B19 Mg0.5Cd0.5, (110) face, 5.5-Å-thick slab by PBEsol => work function 4.13 eV
Ta2VC3 in Immm, (010) surface, 6.5 Å film by PBE => work function 3.44 eV
monoclinic ordered W0.4Mo0.6 in C2/m, (100) face, 7.0-Å-thick slab by PBEsol => work function 4.22 eV
delta-tungsten mononitride, (11-20) face, 10.0-Å-thick slab by PBE => work function 4.52 eV; vs expt.: WN (phase not stated): work function 5 eV (capacitor top electrode material)
orthorhombic ordered PdGe0.5Si0.5 in Pmn2_1, (100) face, 3.4-Å-thick slab by PBEsol => work function 4.77 eV
rhombohedral C3Si in R3m, (11-20) face, 8.5-Å-thick slab by LDA => work function 5.16 eV
GeAsSe, neutral V_As center in a sheet, cell size N_atoms = 24 by PBEsol (remark: doubtful) => work function 4.63 eV
manganese bismuth (MnBi), film, in (10-10) orientation,, approximately 11 Å thick by WC => work function 4.35 eV
cubic PdFe3 in Fm-3m, (110) face, 4.1-Å-thick slab by PBE => work function 4.41 eV
monoclinic W2Mo5 in C2/m, (001) face, 15.5-Å-thick slab by PBE => work function 3.93 eV
monoclinic ordered W0.6Mo0.4 in C2/m, (100) face, 6.5-Å-thick slab by r2SCAN => work function 4.39 eV
HfZr2TaS8, Lu_Zr center (site 1 of 2) in a sheet, 1 in every 4 substituted by PBEsol => work function 5.36 eV
tetragonal PtCu2 in I4/mmm, (100) face, 5.5-Å-thick slab by rev-vdW-DF2 => work function 5.50 eV
monoclinic MgSb2 in P2_1/m, (010) face, 10.1-Å-thick slab by PBEsol => work function 3.96 eV
B11 TiCu, (001) face, 11.9-Å-thick slab by PBEsol => work function 4.20 eV
D03 Fe3Ga in Fm-3m, (110) surface, 4.0 Å film by PBE => work function 4.48 eV
tetragonal SrNi2Ge2 in I4/mmm, (100) face, 4.1-Å-thick slab by PBE => work function 3.61 eV
ScVB2 in P21/m, (010) surface, 4.6 Å film by PBEsol => work function 3.70 eV
TiNiSi4 in R-3m, (11-20) surface, 3.6 Å film by PBE => work function 4.25 eV
Cu3Sn in P63/mmc, (0001) surface, 6.5 Å film by PBE+D3 => work function 4.55 eV
Ti5AlI2 in I4/mmm, sheet, 1 layer by PBE+D3(BJ) => work function 3.81 eV
D023 ZrAl3 in I4/mmm, (100) surface, 6.0 Å film by r2SCAN => work function 4.37 eV; vs expt.: ZrAl3 (phase not stated): work function 3.31 eV (1400 K, approximate)
AgIn, (100) film, about 7 Å thick (on the ordered crystal's own axes), with Al for the outermost In by LDA => work function 4.48 eV
cubic PtNiSi in F-43m, (110) face, 5.8-Å-thick slab by LDA => work function 5.04 eV
monoclinic AlBAs2 in C2/m, (110) face, 7.0-Å-thick slab by PBE => work function 4.74 eV
tetragonal Ti2HfCN2 in I4/mmm, (110) face, 6.6-Å-thick slab by PBE => work function 3.02 eV
monoclinic Al2Cu in P2/m, (001) face, 19.7-Å-thick slab by r2SCAN => work function 4.34 eV
NiAs-type nickel(II) telluride in P6_3/mmc, (10-10) face, 10.3-Å-thick slab by PBEsol => work function 4.69 eV
BaSn5, (11-20) film, about 8 Å thick, with Pb for the outermost Sn by r2SCAN => work function 3.61 eV
α-Ti in P63/mmc, (0001) surface, 15.8 Å film by LDA => work function 4.66 eV; vs expt.: work function 4.45 eV (hcp, (0001) face)
graphite (C) in P63/mmc, sheet, 1 layer by optB88-vdW (remark: doubtful) => work function 4.36 eV; vs expt.: C (graphene, P63/mmc): work function 4.39 eV (monolayer, threshold X-PEEM)
gold (Au), film, in (001) orientation,, around 12 angstroms thick, outermost gold swapped out for niobium by PBE => work function 4.52 eV